Formula	Space group	System	Method	Remark	Electron affinity [eV]	experimental value
CdGeCl6	R3	2D sheet, 1-layer-thick film	PBE+D3(BJ)	-	5.11	-
(1 0 1)-oriented SrNi2As2 surface	I4/mmm	3.8 Å thick	RPBE	-	4.30	-
Mg5ZnO6	C2/m	(100) surface, 6.4 Å film	DFT (PBE)	-	2.15	-
PbSO3	P21/m	(010) surface, 8.1 Å film	DFT (r2SCAN)	-	3.30	-
(11-20)-oriented InGaAsBi surface	R3m	4.4 Å thick	DFT (r2SCAN)	-	3.59	-
(1 1 0)-oriented AlSb surface	-	4.4 Å thick	hybrid DFT (HSE06)	-	3.57	electron affinity = 3.6 eV ((110) face, photoelectric threshold minus the band gap)
(0 1 0)-oriented Sc3InAlN5 surface	Imm2	4.5 Å thick	DFT (PBEsol)	-	2.89	-
Sc2Se2Te	R-3m	2D sheet, layer count 3	rVV10	-	4.75	-
tetragonal GeS2	I-42d	(110) surface, 9.8 Å film	rev-vdW-DF2	-	4.43	-
Sb2SeTe2	R3m	2D sheet, layer count 2	hybrid DFT (HSE06)	doubtful	4.92	-
(0 0 1)-oriented MgO surface	-	4.2 Å thick	hybrid DFT (HSE06)	-	1.69	MgO (Fm-3m): electron affinity = 1.2 eV
tetragonal SrTiO3	I4/mcm	(100) surface, 11.0 Å film	DFT (PBEsol)	-	3.80	SrTiO3 (perovskite, Pm-3m): electron affinity = 4.1 eV
stishovite (SiO2)	P42/mnm	(0 0 1)-oriented surface, 4.0 Å thick	RPBE	-	5.04	SiO2 (phase not stated): electron affinity = 0.9 eV
(11-20)-oriented B2NP surface	R3m	8.7 Å thick	DFT (PBEsol)	-	4.70	-
SnO	Pmn21	2D sheet, layer count 2	HSE06@PBE	-	2.96	SnO (P4/nmm): electron affinity = 3.8 eV (printed film about 4 nm thick, UPS)
(0 0 1)-oriented rock-salt KF surface	-	13.6 Å thick	PBE+D4	-	0.61	-